Simulation summary

| Formula | Symmetry | Method | Result | expt. |
|---|---|---|---|---|
| rutile-type FeF$_2$ | - | B3LYP | ΔE$_f$ -2.68 eV/atom | formation enthalpy -711.3 kJ/mol (298 K) |
| carlinite (Tl$_2$S) | - | vdW-DF-cx | volume per atom 28.5 Å3/atom | volume 28.71 Å³/atom (diffraction) |
| RbBO2 | R-3c | r2SCAN+rVV10 | ΔE$_f$ -2.48 eV/atom | formation enthalpy -971 kJ/mol (298 K) |
| CrOCl | Pmmn | rVV10 | shear modulus of a randomly oriented polycrystal 32.2 GPa; polycrystalline elastic modulus E 79.1 GPa; aggregate Poisson's ratio 0.230; stiffness matrix element C11 151 GPa; stiffness matrix element C12 31.1 GPa; stiffness matrix element C13 19.4 GPa | - |